Q: What does PBEsol give for a neutral Ga antisite on the B site in calcite-type gallium orthoborate (40-atom cell, chemical potentials of the pure elements) (remark: doubtful: it includes the strain energy of another functional's geometry)?
A: The formation energy E_f is 3.09 eV.

Q: What does LDA give for Cd substituting for Sn (site 1 of 2) in Ag₅HgSn₂ (Pm) (1 of 8 replaced) (remark: doubtful: it includes the strain energy of another functional's geometry)?
A: The substitution energy E_sub is -0.43 eV.

Task: estimate the PBEsol result for PbGeSi₄C₄Sn₂ (Cm).
Answer: mean atomic volume 16.9 A^3/atom

Q: What does PBE give for InGa₄AlN₆ (010) (Cm) (9.8 Å thin film)?
A: The theoretical Eg (direct) is 1.631 eV.

Task: estimate the PET-MAD-S 1.6 (machine-learned potential) result for Mg₂PBr (112̄0) (R3m) (8.5 Å thin film).
Answer: surface energy 0.41 J/m2

Task: estimate the PET-OMat-S (machine-learned potential) result for a neutral Ga vacancy in ordered In₀.₅Ga₀.₅N (R3m) (28-atom cell, chemical potentials of the pure elements).
Answer: formation energy E_f 6.61 eV

Q: What does PBE+U give for rutile vanadium(IV) oxide (001) (4.3 Å thin film)?
A: The maximum atom-resolved spin moment is 1.120 μB.

Q: What does LDA give for a two-dimensional structure of C (carbon) (R3̄m) (N = 4 layers) (remark: doubtful)?
A: The E_vac − EF is 4.52 eV.
Measurements on C (graphene, P63/mmc) find a work function of 4.6 eV (monolayer).

Q: What does optB88-vdW give for Ge substituting for Ga in a sheet of GaTe (1 in 18)?
A: The theoretical largest energy gap near the Fermi level is 1.197 eV and the theoretical energy separation between the highest filled and lowest empty states is 0.000 eV.

Task: estimate the PBEsol result for N substituting for O (site 3 of 3) in Ta₂O₅ (tantalum(V) oxide) (Cmmm) (with 20% nitrogen).
Answer: net spin magnetisation per cell 1 μB and maximum atom-resolved spin moment 0.640 μB

Task: estimate the r2SCAN result for θ-Al2O3 (C2/m).
Answer: mean atomic volume 9.4 A^3/atom
Measurements on it find a volume of 9.37 Å³/atom (diffraction).

Task: estimate the r2SCAN result for a neutral Zn vacancy in ordered Mg₀.₅Zn₀.₅O (R3̄m) (supercell of 32 atoms).
Answer: theoretical largest energy gap near the Fermi level 3.152 eV and theoretical energy separation between the highest filled and lowest empty states 0.000 eV
Experiment gives Mg0.5Zn0.5O (alloy, P63mc) a band gap of 4.5 eV (film).

Task: estimate the r2SCAN+D3(BJ) result for a two-dimensional structure of ordered BiSbSe₀.₅Te₂.₅ (Pm) (N = 3 layers).
Answer: theoretical Eg (direct) 0.557 eV

Q: What does optB88-vdW give for InGa5Te6 (Cm)?
A: The conduction-band effective mass is 0.18 mₑ.

Q: What does HSE06@PBE give for a neutral S vacancy (site 1 of 8) in CdHgZn6S8 (P3m1) (48-atom cell)?
A: The theoretical largest energy gap near the Fermi level is 1.828 eV and the theoretical energy separation between the highest filled and lowest empty states is 1.828 eV.

Task: estimate the HSE06 result for a neutral Se vacancy in a sheet of HfSSe (36-atom cell) (remark: doubtful: the step to a band edge, which was taken from another method's bands, may not hold here).
Answer: theoretical energy separation between the highest filled and lowest empty states 0.181 eV